CuSnO2 (space group P4mm), -1.5% biaxial strain in the (001) plane
functional: DFT (LDA)
remark: doubtful
density of states within about 0.2 eV of the Fermi level: 0.318 states/eV per atom
mean Fermi velocity: 4.151 10⁵ m/s

cubic CsPbBr<sub>3</sub>
functional: PET-MAD-S 1.6 (machine-learned potential)
volume: 41.9 Å³ per atom
measured: volume 40.45 Å³/atom (diffraction)

PtSnReS<sub>6</sub> (space group P3m1, no. 156)
functional: r2SCAN+rVV10
density of states within about 0.2 eV of the Fermi level: 0.247 states/eV per atom
spin polarisation near the Fermi level: -4.12 %
largest spin moment on one atom: 2.147 μB

Sb<sub>2</sub>Ga<sub>2</sub>PAs<sub>3</sub> (space group Cm, no. 8)
functional: DFT (PBEsol)
mean distance from the Sb site to its 4 nearest neighbours: 2.811 Å

Hf<sub>3</sub>SnO<sub>8</sub> (space group P-4m2, no. 115), under 4 GPa
functional: DFT (r2SCAN)
lattice constant a: 3.544 Å
lattice constant c: 10.39 Å
density: 9.950 g/cm³
mean distance to the nearest neighbour: 2.037 Å
shortest distance from Hf to its first shell of neighbours: 2.033 Å
longest distance from Hf to its first shell of neighbours: 2.038 Å

W<sub>3</sub>GeSi<sub>5</sub> (space group Fmm2, no. 42)
functional: DFT (r2SCAN)
volume: 13.7 Å³ per atom

cubic BaTiO<sub>3</sub> (space group Pm-3m, no. 221), in the PbTiO<sub>3</sub> lattice
functional: hybrid DFT (HSE06)
calculated smallest direct gap: 3.233 eV
measured: unstrained BaTiO3 (Pm-3m): band gap 3.41 eV (thermal gap from high-temperature equilibrium conductivity (above 600 C), conductivity minimum vs PO2)

W3MoS2Se6 (space group P3m1), +1.6% biaxial strain in the (0001) plane
functional: GFN1-xTB (tight binding)
volume: 19.0 Å³ per atom

PtPd (space group Imma, no. 74)
functional: DFT (r2SCAN)
energy relative to the R-3m order: 5.377 meV/atom

CuBiSCl<sub>2</sub> (space group Cmcm, no. 63), uniaxial [100] strain of +2%
functional: DFT (LDA)
energy relative to the unstrained cell: 1.097 meV/atom
uniaxial stress, positive in tension: 0.865 GPa

O1-NiO<sub>2</sub> (space group P-3m1, no. 164), biaxial ε<sub>∥</sub> = -0.75%, (0001) plane
functional: r2SCAN+rVV10
remark: without LO-TO splitting
top optical phonon: 691 cm⁻¹

KFeHf<sub>2</sub>O<sub>6</sub> (space group Amm2, no. 38)
functional: DFT (r2SCAN)
remark: not the ground state
net moment: 0.50 μB per atom

HfTe<sub>2</sub> (space group P-3m1, no. 164)
functional: DFT (PBE)
density of states within about 0.2 eV of the Fermi level: 0.299 states/eV per atom

Cu9CeMg2 (space group P63/mmc), -2% biaxial strain in the (11-20) plane
functional: MACE-MPA-0 (machine-learned potential)
energy relative to the unstrained cell: 6.071 meV/atom
mean in-plane stress, positive in tension: -3.305 GPa

B<sub>4</sub>PAs<sub>2</sub>Sb (space group Pmm2, no. 25)
functional: PET-OMAD-S (machine-learned potential)
remark: without LO-TO splitting
top optical phonon: 743 cm⁻¹

Li<sub>2</sub>TaNbO<sub>6</sub> (space group R-3, no. 148)
functional: vdW-DF-C09
remark: without LO-TO splitting
top optical phonon: 893 cm⁻¹

Si2CrMo2N5 (space group R3m)
functional: PET-OMat-S (machine-learned potential)
remark: not the ground state; without LO-TO splitting
top optical phonon: 702 cm⁻¹

NiAs-type CrTe (space group P63/mmc)
functional: DFT (PBEsol)
volume: 20.9 Å³ per atom
measured: volume 21.31 Å³/atom (diffraction)

MnCoPdNi (space group Pmm2, no. 25), biaxial ε<sub>∥</sub> = -3%, (001) plane
functional: DFT (LDA)
net moment: 0.63 μB per atom

LuNbO<sub>4</sub> (space group P-4m2, no. 115), under 8 GPa
functional: mBJ
remark: doubtful
mean electron mass: 0.88 electron masses

K<sub>3</sub>Cu<sub>3</sub>As<sub>2</sub> (space group R-3m, no. 166), biaxial ε<sub>∥</sub> = -3%, (0001) plane
functional: DFT (PBE)
hole mass (harmonic mean over directions): 0.733 m_e
energy relative to the unstrained cell: 6.646 meV/atom
mean in-plane stress, positive in tension: -1.399 GPa

FeO (space group P4<sub>2</sub>/mmc, no. 131), in the CuO lattice
functional: DFT (PBE)
remark: doubtful
net moment: 1.37 μB per atom

AlBN<sub>2</sub> (space group P-4m2, no. 115)
functional: GW (G₀W₀@PBE)
calculated band gap: 4.47 eV

Fe<sub>2</sub>SeO<sub>6</sub> (space group P321, no. 150)
functional: PBE+U
largest spin moment on one atom: 4.290 μB

HfZrTaN<sub>3</sub> (space group P3m1, no. 156)
functional: DFT (PBEsol)
density of states within about 0.2 eV of the Fermi level: 0.353 states/eV per atom

Ge3N2 (space group R-3m)
functional: DFT (PBEsol)
remark: doubtful: it includes the strain energy of another functional's geometry
energy of formation: 0.27 eV per atom

rocksalt BaS
functional: GW (G₀W₀@PBE)
calculated smallest direct gap: 3.675 eV
measured: smallest direct gap 3.94 eV (NaCl structure, 2 K, at X)

Ga<sub>2</sub>SeTe<sub>2</sub>, two-dimensional crystal, in the Sb<sub>2</sub>SeTe<sub>2</sub> lattice
functional: DFT (r2SCAN)
remark: doubtful
work function: 5.69 eV

SnSi3O8 (space group P2/m), -0.75% uniaxial strain along [001]
functional: DFT (PBEsol)
static permittivity: 11.6

AuBe5-type HfNi<sub>5</sub>, shear strain of +3% between the [110] and [001] directions
functional: DFT (PBEsol)
remark: doubtful: the k-mesh, or the interpolation on it, may be too coarse
density of states within about 0.2 eV of the Fermi level: 1.102 states/eV per atom

ZnIn2Se4 (space group Ama2)
functional: PET-OMAD-S+D3(BJ) (machine-learned potential)
shear modulus (Hill average): 19.98 GPa
Young's modulus (Hill average): 51.41 GPa
highest zone-centre vibration of the computed cell: 229.2 cm⁻¹
energy relative to the I-4 order: 11.27 meV/atom
Poisson's ratio (Hill average): 0.287
longitudinal speed of sound in a polycrystal: 3.406 km/s

WMoS4 (space group P-6m2), at 1.5 GPa
functional: GFN1-xTB (tight binding)
calculated smallest direct gap: 1.239 eV
measured: WMoS4 (alloy, P63/mmc) at ambient pressure: smallest direct gap 1.92 eV (80 K, reflectance)